Calculated properties

MACE-MPA-0 (machine-learned potential) gives In2GaAl3N6 (space group Cm) (biaxial ε∥ = -3.6%, (001) plane) an atomic volume of 12 A^3/atom.
GGA-PBEsol predicts that Pb3S2Se (space group I4/mmm) has an atomic volume of 27 A^3/atom.
r2SCAN meta-GGA predicts that WTaGe2Si2 (space group P4mm) has an atomic volume of 15 A^3/atom.
WC gives LaLu2ScO6 (space group P3m1) an atomic volume of 13 A^3/atom.
GGA-PBE predicts that Ba2LaTaO6 (space group R-3) (at a pressure of 16 GPa) has an atomic volume of 15 A^3/atom.
CHGNet 0.3.0+D3(BJ) (machine-learned potential) gives Mg2CdZn3Se6 (space group P3m1) (+0.5% biaxial strain in the (11-20) plane) an atomic volume of 25 A^3/atom.
GGA-PBE predicts that Y2ScInN4 (space group R-3m) has an atomic volume of 13 A^3/atom.
GGA-PBEsol predicts that MgCu2-type SrAl2 (space group Fd-3m) has an atomic volume of 23 A^3/atom.
PET-OMat-S (machine-learned potential) predicts that ZrGeO4 (space group Cmmm) has an atomic volume of 11 A^3/atom. Experiment gives ZrGeO4 (I41/a) a volume of 10.41 Å³/atom (diffraction).
PBE+D3 predicts that ordered Sn0.75Si0.25 (space group P3m1) has an atomic volume of 32 A^3/atom.
DFT-LDA gives Se (space group Pm-3m) an atomic volume of 21 A^3/atom. Experiment gives Se (P21/c) a volume of 30.13 Å³/atom (diffraction).
GGA-PBE predicts that Sr2CdGeO5 (space group Pmm2) has an atomic volume of 16 A^3/atom.
PBE+D3(BJ) predicts that Hf2ZrNbS8 (space group P-3m1) (biaxial ε∥ = -3%, (0001) plane) has an atomic volume of 20 A^3/atom.
GGA-PBE gives WSn3S8 (space group R-3m) an atomic volume of 24 A^3/atom.
DFT-LDA gives ordered ScIn0.5Ga0.5O3 (space group R-3) (R-3-ordered, unlike-pair fraction 100%) an atomic volume of 11 A^3/atom.
MACE-MPA-0 (machine-learned potential) gives ordered Sn0.5Si0.5O2 (space group C2) an atomic volume of 19 A^3/atom.